DFT results

1. BaSrTi2O6 (BST50) (Fm-3m), r2SCAN-optimized structure: HISS computed least direct gap 3.98 eV [experiment: BaSrTi2O6 (alloy, Pm-3m): smallest direct gap = 3.96 eV (film, optical transmittance)]
2. Tl3PS4 (thallium tetrathiophosphate) (Pnma): r²SCANh computed least direct gap 2.99 eV [experiment: band gap = 2.0 eV (from S K emission and absorption edges, error 0.2 eV, X-ray emission and absorption)]
3. K2Ce(PO4)2 (I41/amd): r²SCAN0 computed least direct gap 4.40 eV [experiment: K2Ce(PO4)2 (P21/c): band gap = 2.46 eV (optical absorption)]
4. Rb2AgVS4 (Fddd): PBE+U computed least direct gap 1.61 eV
5. LaCuOSe (P4/nmm): r²SCAN+D4 computed least direct gap 1.83 eV [experiment: band gap = 2.8 eV (powder, diffuse reflectance absorption edge)]
6. chalcopyrite copper aluminium diselenide: rVV10 computed least direct gap 0.62 eV [experiment: band gap = 2.67 eV (direct)]
7. BSb (F-43m): r²SCANh computed least direct gap 3.47 eV
8. Na2ZnGe2S6 (Cc), r2SCAN-optimized structure: B3LYP (remark: it relaxed far from the starting structure) computed least direct gap 3.77 eV [experiment: band gap = 3.25 eV]